Simulation summary

PBE+D3 gives GaSb (gallium antimonide) an average volume per atom of 29.6 Å^3/atom.

BLYP predicts that ferroelectric lithium tantalate has an average volume per atom of 11.2 Å^3/atom. Experimentally, LiTaO3 (R3c) has a volume of 10.56 Å³/atom (diffraction).

PBE+U predicts that AgFe<sub>6</sub>VO<sub>12</sub> [P-1] has an average volume per atom of 10.6 Å^3/atom.

PBE predicts that Nb4Pd3P8 [P-4m2] (at 12 GPa) has an average volume per atom of 14.4 Å^3/atom.

PET-OMat-S (machine-learned potential) gives FeCo2Ni [C2/m] (+3% uniaxial strain along [010]) an average volume per atom of 11.2 Å^3/atom.

PET-OMat-S (machine-learned potential) gives HfSi2N4 [Pm] an average volume per atom of 12.3 Å^3/atom.

SevenNet-0 (machine-learned potential) gives BaSrRu<sub>2</sub>O<sub>6</sub> [Amm2] (+0.5% uniaxial strain along [100]) an average volume per atom of 13.2 Å^3/atom.

SCAN gives PbSnSeTe [P4/mmm] (-3% biaxial strain in the (001) plane) an average volume per atom of 29.1 Å^3/atom.

PBE gives Na6STeCl2 [C2] an average volume per atom of 29.0 Å^3/atom.

PBE predicts that Sn<sub>4</sub>Ge<sub>3</sub> [C2/m] (at 2 GPa) has an average volume per atom of 24.6 Å^3/atom.

PET-OMat-S+D3(BJ) (machine-learned potential) gives Ta<sub>3</sub>SbO<sub>10</sub> [Pm] an average volume per atom of 14.0 Å^3/atom.

PBEsol predicts that CoNi<sub>3</sub>Si<sub>4</sub> [Pm] has an average volume per atom of 11.8 Å^3/atom.

LDA gives Ti2Se3Te [P3m1] (-1% biaxial strain in the (0001) plane) an average volume per atom of 21.9 Å^3/atom.

MACE-MPA-0 (machine-learned potential) predicts that Mn<sub>3</sub>Ni<sub>2</sub>AgP<sub>3</sub> [Amm2] (-0.8% biaxial strain in the (001) plane) has an average volume per atom of 12.8 Å^3/atom.

PET-OMAD-S (machine-learned potential) predicts that GeSi3C3Sn [Cm] (+0.75% biaxial strain in the (001) plane) has an average volume per atom of 14.1 Å^3/atom.

r2SCAN predicts that Ti<sub>6</sub>CN<sub>5</sub> [P2/m] (-3% uniaxial strain along [010]) has an average volume per atom of 9.5 Å^3/atom.

SevenNet-l3i5 (machine-learned potential) gives Li<sub>6</sub>CSe [P-6m2] (at 9 GPa) an average volume per atom of 11.9 Å^3/atom.

PET-OMAD-S (machine-learned potential) predicts that Al8C3Sn3 [C2/m] (at 7.5 GPa) has an average volume per atom of 16.0 Å^3/atom.

LDA gives ScGe<sub>2</sub>SbTe<sub>5</sub> [P3m1] an average volume per atom of 27.2 Å^3/atom.

MACE-MPA-0 (machine-learned potential) gives monoclinic soda ash (-1.2% biaxial strain in the (001) plane) an average volume per atom of 12.1 Å^3/atom. Experimentally, unstrained Na2CO3 (C2/m) has a volume of 11.39 Å³/atom (110 K, diffraction).

PBEsol predicts that MgHgS<sub>2</sub> [R3m] (-3% biaxial strain in the (0001) plane) has an average volume per atom of 23.2 Å^3/atom.

PBEsol gives TiCoAgAl [P4mm] an average volume per atom of 14.0 Å^3/atom.

PBE predicts that chalcopyrite copper aluminum telluride has an average volume per atom of 28.2 Å^3/atom.

PBEsol gives Co3NiSiGe [P3m1] an average volume per atom of 10.8 Å^3/atom.

MS2 predicts that wurtzite CuI [P63mc] (+1% uniaxial strain along [0001]) has an average volume per atom of 27.0 Å^3/atom. When unstrained CuI (P63mc) is measured, the volume is 28.51 Å³/atom (diffraction).

PBE predicts that RbYS2 [R-3m] (+2% biaxial strain in the (11-20) plane) has an average volume per atom of 28.5 Å^3/atom. As measured, unstrained RbYS2 (R-3m) has a volume of 26.95 Å³/atom (302 K, diffraction).

PBEsol predicts that CoNi3Si8 [P4/mmm] has an average volume per atom of 12.9 Å^3/atom.

PET-MAD-S 1.6 (machine-learned potential) predicts that NaCuClI [P4/mmm] has an average volume per atom of 23.9 Å^3/atom.

SevenNet-0 (machine-learned potential) predicts that PdNiGeSi [Pm] has an average volume per atom of 14.3 Å^3/atom.

PBE gives NaCu4Se3 [P4/mmm] an average volume per atom of 19.0 Å^3/atom.

SevenNet-0 (machine-learned potential) gives WSi3C4 [P3m1] an average volume per atom of 11.0 Å^3/atom.

r2SCAN predicts that Nb2MoO6 [P42/mnm] (-2.25% uniaxial strain along [001]) has an average volume per atom of 11.4 Å^3/atom.